| compound | symmetry | experiment | functional | atomic volume [Å^3/atom] |
|---|---|---|---|---|
| cubic CsPbBr3 | Pm-3m | volume 40.45 Å³/atom (diffraction) | PBEsol | 40.4 |
| Cd5S4Se | R3m | - | Stillinger-Weber (force field) | 25.4 |
| SnPb2Si3Ge6 | Cm | - | PBEsol | 25.5 |
| ordered Mg0.5Cd0.5Cl2 | P2/c | - | MACE-MPA-0+D3(BJ) (machine-learned potential) | 23.1 |
| HfZr3O8 | I-42m | - | SevenNet-0 (machine-learned potential) | 11.6 |
| Ga2BiSb | P4mm | - | PBEsol | 24.8 |
| ordered ZnSe0.5Te0.5 | P3m1 | - | PBE | 26.6 |
| Mg5CdSe4S2 | Cm | - | LDA | 24.9 |